First-principles data

PBE+D3(BJ) predicts that In2SbAs in No. 156 has a cell volume per atom of 32 Å³ per atom.
GGA-PBE gives CsCoCl3 in P63/mmc (spins alternating (0001) planes) a calculated energy gap of 0.0 eV.
GGA-PBE predicts that Sn2GaY2As in No. 38 (uniaxial strain ∥ [100]: -0.8%) has a cell volume per atom of 24 Å³ per atom.
SevenNet-0 (machine-learned potential) predicts that B2 AgMg in No. 221 ((111) plane strained biaxially by +0.75%) has a strain-induced change in total energy of 0.653 meV atom⁻¹ and a mean in-plane stress σ_∥ (positive = tensile) of 0.741 GPa.
optB88-vdW gives In4P3Sb in No. 156 a cell volume per atom of 29 Å³ per atom.
CHGNet 0.3.0 (machine-learned potential) predicts that Mo in Im-3m has an arithmetic mean of the Voigt and Reuss shear moduli of 48.16 GPa, a VRH-averaged elastic modulus E of 136.9 GPa, an elastic stiffness c11 of 366.6 GPa, an elastic stiffness c12 of 254.4 GPa, an elastic stiffness c44 of 43.48 GPa and a Hill-averaged Poisson ratio of 0.422. Experiment gives it a shear modulus of 117 GPa (297 K), a Young's modulus of 329 GPa (fibre), a C11 of 440.8 GPa (single crystal, 298 K, adiabatic), a C12 of 172 GPa (single crystal, 293 K), a C44 of 110 GPa (bcc) and a Poisson's ratio of 0.31 (293 K).
HSE03 gives TiSn2SSe5 in P3m1 (-1.5% uniaxial strain along [11-20]) a calculated direct band gap of 0.662 eV.
PBE+D3(BJ) predicts that CdTiO2Cl2 in Pmm2 has an enthalpy of formation of -1.9 eV per atom.
r²SCAN gives V2ZrNbSi4 in No. 25 a maximum distance from Si to its first-shell neighbors of 2.990 Å.
PET-OMat-S (machine-learned potential) gives Ni2MgO3 in No. 164 ((0001) plane strained biaxially by -1%) a cell volume per atom of 9 Å³ per atom.
PBE0 gives CuPt-ordered InGaAs2 in R3m (+1.2% biaxial strain in the (0001) plane) (remark: doubtful: the run may have ended in a false, metastable or unconverged electronic or spin state) a calculated energy gap of 1.0 eV. As measured, Ga0.5In0.5As (alloy) has a band gap of 0.8 eV (polycrystal, 100 K, direct, n = 5e16 to 2.5e18 cm-3, photoconductivity).
GGA-PBE gives Al3Mn4Sc2C3 in No. 63 a cell volume per atom of 12 Å³ per atom.
LAK gives NbTaAsP in No. 44 ((010) plane strained biaxially by -3.6%) a mean density of states in a window of roughly ±0.2 eV centred on E_F of 0.119 states/eV per atom, a strain-induced change in total energy of 41.87 meV atom⁻¹ and a mean in-plane stress σ_∥ (positive = tensile) of -11.35 GPa.
GGA-PBE gives wurtzite ZnO in No. 186 (uniaxial strain ∥ [0001]: -1%) (remark: without LO-TO splitting) a top zone-centre optical mode of 513 1/cm. In the lab, ZnO (P63mc) shows a highest zone-centre phonon of 552 cm⁻¹ (the silent B1 mode, at 10 K, by inelastic neutron scattering, on a single crystal).
MACE-MPA-0+D3(BJ) (machine-learned potential) gives Ti2CaBaO6 in No. 225 (keeping the BaSrTi2O6 lattice) a bulk modulus of 172 GPa.
SevenNet-0 (machine-learned potential) predicts that NbWCo4 in F-43m has a lowest zone-center optical phonon frequency (negative if imaginary) of 68.24 1/cm.